First-principles data

With CHGNet 0.3.0 (machine-learned potential), we obtain for RhCu in #187 (-2% (0001) biaxial strain) a strain energy Es of 10.46 meV atom⁻¹ and an average of the two in-plane principal stresses (tension taken as positive) of -6.717 GPa.
With LDA, we obtain for Fe2Co5 in I4/mmm (-1% biaxial strain in the (001) plane) (remark: doubtful) a N(E) within ~0.2 eV of EF of 1.526 states/eV per atom, a near-EF spin polarization of -10.55 %, a maximum site-projected spin moment of 1.278 μB, a strain energy Es of 2.716 meV atom⁻¹ and an average of the two in-plane principal stresses (tension taken as positive) of -4.609 GPa.
With revPBE, we obtain for CoFe in #187 (remark: doubtful: it includes the strain energy of another functional's geometry) an E_form of 0.28 eV per atom.
Calculations on PtAgCu₂ in #166 (under uniaxial strain of -1.6% in the [0001] direction) with PBE yield a calculated E_gap of 0.00 eV.
With PET-OMat-S (machine-learned potential), we obtain for La2AuCoSb4 in P-4m2 a lowest q = 0 optical phonon frequency ν_opt (minus sign if imaginary) of 39.25 1/cm.
With PBE, we obtain for Cs₂CuF₄ in #139 (constrained to the Cs₂AgF₄ lattice) (remark: doubtful: the cells may be in different spin or electronic states, so their differences needn't come from the stated change) a N(E) within ~0.2 eV of EF of 0.149 states/eV per atom.
Calculations on ScBiFe₂O₆ in #146 (magnetic ordering: ferromagnetic) with LDA (remark: doubtful) yield a N(E) within ~0.2 eV of EF of 0.550 states/eV per atom and a near-EF spin polarization of -78.42 %.
Calculations on ordered MgSe₀.₇₅Te₀.₂₅ in #156 with SevenNet-0 (machine-learned potential) yield a C44 of 13.59 GPa, a Poisson's ratio (Voigt–Reuss–Hill average) of 0.331, an aggregate compressional wave velocity VP of 4.303 km s⁻¹, a polycrystalline transverse sound velocity of 2.164 km s⁻¹ and an elastic-constant Debye temperature TD of 236.0 K.
With B3LYP, we obtain for SrMnBi2 in I-4m2 (+2.25% uniaxial strain along [110], other dimensions held) (remark: doubtful: the step to a band edge, which was taken from another method's bands, may not hold here) a calculated E_gap of 1.04 eV.
Calculations on CuSe in #129 with rev-vdW-DF2 yield a N(E) within ~0.2 eV of EF of 0.698 states/eV per atom, an average electron speed at the Fermi level of 4.438 10⁵ m/s, a direction-averaged ωp of 4.860 eV, a bare in-plane plasma frequency ωp,ab of 4.994 eV, a Drude ħω_p (c-axis component) of 4.582 eV and an orientationally averaged ρλ figure of merit of 10.63 10⁻¹⁶ Ω m².
With HSE06@PBE, we obtain for Rb₂CaHfSe₄ in #12 (under uniaxial strain of +3.6% in the [100] direction) a calculated E_gap of 1.85 eV.
With PBEsol, we obtain for Co₄Pd₃Ni in #38 (-3% (001) biaxial strain) a magnetic moment of 1.08 μB/atom.
With PBE, we obtain for rock-salt BaS in Fm-3m (+2% uniaxial strain along [110], other dimensions held) a calculated lowest direct bandgap of 2.291 eV. When unstrained BaS (NaCl structure, Fm-3m) is measured, the smallest direct gap is 3.94 eV (2 K, at X).
With rev-vdW-DF2, we obtain for GeSb₂S₄ in #160 (-1.6% (0001) biaxial strain) an εzz (z normal to the (0001) plane) of 1.824 %.
Calculations on PtS₂ in #164 (+2% (0001) biaxial strain) with r2SCAN+rVV10 (remark: doubtful: it relaxed to a cell whose proportions differ from the given one's by over 8%) yield a calculated E_gap of 0.61 eV. When unstrained PtS2 (P-3m1) is measured, the band gap is 0.95 eV.
Calculations on cuprite (Cu₂O) (-1.5% (001) biaxial strain) with HSE06+D3(BJ) yield a calculated E_gap of 2.02 eV. Measurements on unstrained Cu2O (Pn-3m) find a band gap of 2.0 eV (0 K).
Calculations on 2H-SiC with PBE yield an εs of 10.6. In the lab, SiC (phase not stated, 6-layer polytype) shows a static permittivity of 9.7 (given for both 3C and 6H polytypes).
Calculations on NiCuAl in #107 (-2% (100) biaxial strain) with SCAN yield a N(E) within ~0.2 eV of EF of 0.443 states/eV per atom and an average electron speed at the Fermi level of 6.675 10⁵ m/s.
Calculations on Pt₃Ni₄Ge₃Si in #156 with LDA yield a N(E) within ~0.4 eV of EF of 0.438 states/eV per atom.
With PBEsol, we obtain for Ba₄Mg₂In₂Si₃Ge in #42 (+1% strain along [001], no Poisson relaxation) a N(E) within ~0.4 eV of EF of 0.486 states/eV per atom, a strain energy Es of 0.867 meV atom⁻¹ and a stress along the uniaxial loading direction (positive for tension) of 0.935 GPa.
Calculations on CuFeSeTe in #25 (+1.6% (001) biaxial strain) with LDA yield a magnetic moment of 0.00 μB/atom.
With LDA, we obtain for Hg₂OI in #15 (under uniaxial strain of -0.8% in the [100] direction) a volume of 24.3 Å³/atom. Experimentally, unstrained Hg2OI (C2/c) has a volume of 25.21 Å³/atom (diffraction).
Calculations on hexagonal close-packed Pd (relaxed from hcp) with EAM (force field) yield a Hill shear modulus of 35.07 GPa, an E_VRH of 99.20 GPa and an energy relative to fcc of 3.02 meV atom⁻¹. When Pd (Fm-3m) is measured, the shear modulus is 48 GPa (polycrystal, 298 K) and the Young's modulus is 123 GPa (polycrystal, conventional grain size).
Calculations on Sn₃Ge₄Si₅ in #156 with PET-OMAD-S (machine-learned potential) yield a C44 of 25.50 GPa, a Poisson's ratio (Voigt–Reuss–Hill average) of 0.286, a hardness (Vickers, empirical estimate) of 4.778 GPa, an aggregate compressional wave velocity VP of 4.840 km s⁻¹, a polycrystalline transverse sound velocity of 2.650 km s⁻¹ and an elastic-constant Debye temperature TD of 304.2 K.
Calculations on Sr₂TiHfO₆ in #123 (at 3 GPa) with PBE yield a lattice parameter a of 4.031 Å, a lattice parameter c of 7.996 Å, a density of 6.359 g/cm³, an average nearest-neighbour interatomic distance of 2.137 Å, a distance from strontium to the closest atom in its first coordination shell of 2.771 Å and a maximum first-shell bond length around strontium of 2.908 Å.
With PET-MAD-S 1.6+D3(BJ) (machine-learned potential), we obtain for Li2YBiS4 in C2/m an E_form of -1.59 eV per atom.
With WC, we obtain for Ge₂Sb₂Se₅ in #8 an E_form of -0.25 eV per atom.
Calculations on BaSnZr2O6 in P4/mmm (at 4 GPa) with PBE yield a calculated lowest direct bandgap of 3.181 eV.
Calculations on wurtzite ZnO (sheared by +1.8% between the [0001] and [112̄0] axes) with PBE yield a strain energy Es of 0.468 meV atom⁻¹ and a shearing stress of 0.666 GPa.
With PBE+U, we obtain for CaLaNi₂O₅ in #123 a volume of 12.8 Å³/atom.
With PBE, we obtain for KYBiTaO6 in P4mm an E_form of -2.37 eV per atom.
Calculations on argutite (GeO₂) (at 5 GPa) with revPBE+D3(BJ) yield a volume of 9.4 Å³/atom. Measurements on GeO2 (P42/mnm) at ambient pressure find a volume of 9.22 Å³/atom (diffraction).